DFT results

YCrRu [Imma], double counting: fixed, bands: r2scan, kelvin: 600 by r²SCAN+DMFT at 600 K with a fixed double counting => magnetic ions' share of the states at the poorer edge of the gap by DMFT, taken as 0 if there is no gap or a wide band sets it 0.00 %
V2GeS [P63/mmc] by a learned potential, on a structure that the potential relaxed and DFT didn't => volume by a learned potential, on a structure that it relaxed and DFT didn't 14.54 Å³ per atom, formation energy by a learned potential, on a structure that it relaxed and DFT didn't -0.474 eV per atom, energy above rivals by a learned potential, on a structure that it relaxed and DFT didn't 247 meV per atom
Ge3SiTe5 [P3m1] by r²SCAN+rVV10 => energy of formation -0.01 eV per atom
ZnSiO3 [R3c] by DFT-r2SCAN => bulk modulus 263 GPa [experiment: ZnSiO3 (ilmenite): bulk modulus 216 GPa (K' assumed 4, static compression XRD)]
Cu3VO6 [P-1] by DFT-r2SCAN => density 5.03 g/cm³, energy above competing phases 60 meV/atom, cohesive energy 4.63 eV/atom
SnVO3F [C2/c] by r²SCAN+rVV10 => largest atomic moment 0.79 μB, magnetisation 0.00 T, lead of parallel spins over the best other order -1 meV per magnetic atom
Na2CoAlO4 [P2/m] by DFT-r2SCAN => net moment 0.00 μB per atom
Zn2Nb2Se5 [P1] by r²SCAN+rVV10 => density 5.94 g/cm³, energy above competing phases 88 meV/atom, cohesive energy 4.24 eV/atom, states at Fermi level 0.17 per eV per atom
InMoO3 [P4/nmm] by DFT-r2SCAN => energy of formation -1.64 eV per atom
ScMoO4 [Pbcn] by r²SCAN+U => calculated band gap 1.11 eV
Na2Mg6(CO3)7 [P321] by DFT-HSE06 => volume 9.7 Å³ per atom
Zn3VO5 [C2/m] by r²SCAN+U => calculated least direct gap 1.28 eV
Ga2Ge [Cmcm] by the learned potential PET-MAD, at its own relaxed structure and not DFT's => volume in a learned potential, at its own relaxed structure 20.57 Å³ per atom, formation energy in a learned potential, at its own relaxed structures 0.037 eV per atom, energy above rivals in a learned potential, at its own relaxed structures 40 meV per atom
(110) Ti5Mn7Sn4 surface [P-43m] by DFT-r2SCAN => surface energy 1.39 J/m²
Ti2RuO6 [Cmmm] by r²SCAN+U => calculated band gap 0.00 eV
Ni3NbO6 [R-3] by r²SCAN+U (remark: the magnetic order is undecided) => net moment 0.20 μB per atom
Au2TaTe4 [I-42m] by r²SCAN+rVV10 => energy of formation -0.15 eV per atom
MnPd4Ag [P4/mmm] by DFT-PBEsol => shear modulus 59 GPa, Young's modulus 159 GPa
PdAs2O6 [P-31m] by DFT-r2SCAN => largest atomic moment 1.36 μB, magnetisation 0.00 T, lead of parallel spins over the best other order -49 meV per magnetic atom [experiment: ordered moment 1.92 μB (for Pd, at 5 K, by neutron diffraction, on a powder)]
Cr7Ge [P4/mmm] by DFT-r2SCAN => net moment 0.25 μB per atom
ZnBeWMoN4 [P3m1] by DFT-r2SCAN => volume 9.7 Å³ per atom
YCu4In [Cmmm] by DFT-r2SCAN => density 7.79 g/cm³, energy above competing phases 68 meV/atom, cohesive energy 3.92 eV/atom, states at Fermi level 0.46 per eV per atom
PtIr2O6 [Pnnm] by DFT-r2SCAN => energy of formation -0.82 eV per atom
IrO3 [Fd-3m] by DFT-r2SCAN => shear modulus 87 GPa, Young's modulus 213 GPa
AlV6N7 [R-3m] by DFT-r2SCAN => shear modulus 261.3 GPa, Young's modulus 624 GPa
Ga3O4 [P-1] by DFT-r2SCAN => density 5.59 g/cm³, energy above competing phases 94 meV/atom, cohesive energy 4.74 eV/atom
Cu3Ti2Ta2O12 [C2/m] by r²SCAN+U => bulk modulus 233 GPa
AlVO4 [P3121] by r²SCAN+rVV10 => volume 14.6 Å³ per atom
AgCo2O4 [Pmmn] by r²SCAN+U => largest atomic moment 1.11 μB, magnetisation 0.00 T, lead of parallel spins over the best other order -12 meV per magnetic atom
(111) CsInCl3 surface [Fm-3m] by DFT-r2SCAN => ionization potential 5.06 eV
Y2UFe6Ru3B6 [R-3m] by DFT-r2SCAN => density 8.72 g/cm³, energy above competing phases 104 meV/atom, cohesive energy 5.76 eV/atom, states at Fermi level 0.51 per eV per atom
LiAgMgSiS4 [Pc] by r²SCANh => calculated least direct gap 3.99 eV, calculated band gap with spin-orbit coupling 3.99 eV, density 2.91 g/cm³, energy above competing phases 1 meV/atom